Compound; Symmetry; System; Functional; Result; experimental value
orthorhombic GdCo2B6 (gadolinium cobalt boride); Immm; -; DFT (r2SCAN); ΔH_f -0.4 eV per atom; -
monoclinic Sr2FeRuO6 (strontium iron ruthenium oxide); P2_1/c; -; r2SCAN+U; ΔH_f -2.3 eV per atom; -
cubic intermetallic LiNiCuAl; F-43m; -; DFT (r2SCAN); incompressibility 114 GPa; -
triclinic LiV4O8 (lithium vanadium oxide); P1; transition: Curie; r2SCAN+U fit to orders; "Curie temperature T_C in the mean-field approximation (energy-mapping method) 352 K; Curie-Weiss temperature from energy mapping 311 K; width of the magnon spectrum from mapping the energies of magnetic orders onto a spin model 316 meV; spin stiffness D (fit to magnetic orderings) 257 meV Å²"; -
orthorhombic CuFeCl4 (copper iron chloride); Cmcm; -; r2SCAN+U+rVV10; "max. atomic moment 3.72 μB; magnetization 0.00 T; min(E_non-FM) − E_FM -7.2 meV per magnetic atom"; -
orthorhombic OsIrB2 (osmium iridium boride); Pmm2; -; DFT (r2SCAN); incompressibility 349 GPa; -
berlinite AlPO4; P3_121; -; DD-r2SCANH; calculated band gap 10.5 eV; AlPO4 (phase not stated): optical gap 8.1 eV
monoclinic Mg(HSO4)2·H2O; C2/c; -; r2SCAN+rVV10; "density 2.46 g/cc; ΔE vs. competing phases 27 meV atom⁻¹; cohesive energy per atom 4.25 eV per atom"; -
trigonal Na3V3O8 (sodium vanadium oxide); P-3m1; -; a test of r2SCAN+U's magnetic order (no splitting calculated); average altermagnetic spin splitting (HSE06) 0.000 eV; -
tetragonal intermetallic NiPt2Zn; I4/mmm; -; DFT (PBE); net magnetic moment μ 0.3 Bohr magnetons per atom; -
trigonal Ni6Fe2O9 (nickel iron oxide); P-31m; -; r2SCAN+U; "max. atomic moment 3.98 μB; magnetization 0.00 T; min(E_non-FM) − E_FM -112 meV per magnetic atom"; -
orthorhombic AlTaO4 (aluminum tantalum oxide); Pnc2; -; DFT (PBE); ΔH_f -2.9 eV per atom; -
rhombohedral NaCoC2O6; R3; -; hybrid DFT (HSE06); calculated band gap 4.1 eV; -
A15 SnNb3; Pm-3n; -; DFT (r2SCAN); "modulus of elasticity in shear 31 GPa; Young's modulus (Y) 88 GPa"; Young's modulus 130 GPa (A15, polycrystal, 300 K, reacted layer, about 1-2 at.% Cu, slightly Sn-poor, vibrating reed)
tetragonal SrAl2Si2 (strontium aluminum silicide); P4/nmm; -; DFT (r2SCAN); "density 3.15 g/cc; cohesive energy per atom 3.89 eV per atom; density of states at the Fermi level 0.314 per eV per atom"; -
Ruddlesden–Popper Sr3Ti2O7; I4/mmm; -; DFT (r2SCAN); cell volume per atom 13 Å³/atom; volume 12.92 Å³/atom (diffraction)